Simulation summary

vdW-DF3-opt1 gives Mg3WPd12 (P4/mmm) (at 12 GPa) an electronic density of states near the Fermi level (within about 0.4 eV) of 0.696 states/eV per atom.
HSE06 predicts that TaSn2MnO8 (Immm, #71) (remark: doubtful: it includes the strain energy of another functional's geometry) has a ΔE_f of -2.05 eV per atom.
SCAN+rVV10 gives ordered SnS0.5Te0.5 (Amm2, #38) an absorption edge at α = 10 μm⁻¹ of 0.728 eV, a reflectivity at 589 nm of 56.02 %, a refractive index at a wavelength of 589 nm of 3.521, an extinction coefficient k at 589 nm of 3.403, a refractive index at a wavelength of 193 nm of 0.912 and an extinction coefficient k at 193 nm of 1.872.
r²SCAN+D3(BJ) predicts that C18H10Cl2Sb2 (P21/c, #14) has a volume per atom of 13.3 Å^3/atom.
vdW-DF3-opt1 gives ordered InTe0.5Se0.25S0.25 (R3m, #160) ((0001)-plane biaxial strain: +2.25%, cell clamped out of plane) an elastic strain energy of 6.921 meV atom⁻¹ and a mean biaxial stress (tension positive) of 1.613 GPa.
SevenNet-0 (machine-learned potential) predicts that TiCd6O8 (Fm-3m, #225) has a volume per atom of 14.0 Å^3/atom.
r2SCAN gives scheelite-type calcium molybdenum oxide ((100) biaxial strain, ε = -0.8%) a volume per atom of 12.9 Å^3/atom. In experiments on unstrained CaMoO4 (I41/a), the volume is 12.99 Å³/atom (298 K, diffraction).
r2SCAN predicts that Nb5TaC6 (Amm2, #38) has a ΔE_f of -0.27 eV per atom.
r2SCAN gives CrZnO2 (Cmmm, #65) a net magnetic moment μ of 0.00 μ_B/atom.
HSE06+D3 predicts that SiSSe (P21/c, #14) (-1% uniaxial deformation along [001]) has a volume per atom of 26.0 Å^3/atom.
r2SCAN gives ordered TiSi0.75Ge0.25 (P2/m, #10) (+1.5% uniaxial deformation along [100]) a cell length a of 4.385 angstrom, a lattice parameter b of 3.633 angstrom, a c lattice constant of 7.544 angstrom, a crystal density of 4.825 g/cm^3, an average nearest-neighbor distance of 2.605 angstrom and a minimum first-shell distance around Ge of 2.655 angstrom.
PBEsol gives CoCdF5 (Immm, #71) (AFM, alternating (001) planes) an electronic density of states near the Fermi level (within about 0.4 eV) of 0.546 states/eV per atom, a highest spin magnetic moment among all atomic sites of 2.819 μ_B and an energy difference ΔE relative to the calculation started from ferromagnetic (FM) order of -16.30 meV per Co atom.